First-principles data

| compound | space group | case | measured | method | remark | result |
|---|---|---|---|---|---|---|
| beta-lithium phosphate | - | at 3 GPa | Li3PO4 (Pmn21) at ambient pressure: volume 9.72 Å³/atom (diffraction) | PBEsol | - | average volume per atom 9.3 Å^3/atom |
| Ge1 Si1 | R-3m | - | Si0.5Ge0.5 (alloy, amorphous): optical gap 1.43 eV (film, hydrogenated a-Si,Ge:H, about 50 at.% Ge, magnetron sputtered, Tauc plot) | GW (G0W0 from PBE) | - | theoretical band gap 0.92 eV |
| Ni2 Pd1 | C2/c | -0.8% biaxial strain in the (010) plane | - | PBEsol | - | magnetic moment per atom 0.58 μB/atom |
| Hf1 O6 Sr2 Ti1 | I4/m | - | - | r2SCAN+rVV10 | doubtful: it includes the strain energy of another functional's geometry | ΔEf -3.67 eV/atom |
| CoRhNiAl3 | P4mm | - | - | PET-OMat-S (machine-learned potential) | - | C44 116.6 GPa; ν (Hill average) 0.294; polycrystalline P-wave velocity 6.458 km s⁻¹; shear sound speed (polycrystalline) 3.489 km s⁻¹; Debye temperature derived from elastic moduli 500.6 K |
| copper (Cu) | Fm-3m | - | volume 11.81 Å³/atom (diffraction) | r2SCAN+rVV10 | - | average volume per atom 11.3 Å^3/atom |
| As1 Cu4 Ga1 O8 | I-4m2 | - | - | PBEsol | - | ΔEf -0.89 eV/atom |
| Co8 Ge5 Si3 | R3 | at 9 GPa | - | LAK | - | average volume per atom 11.3 Å^3/atom |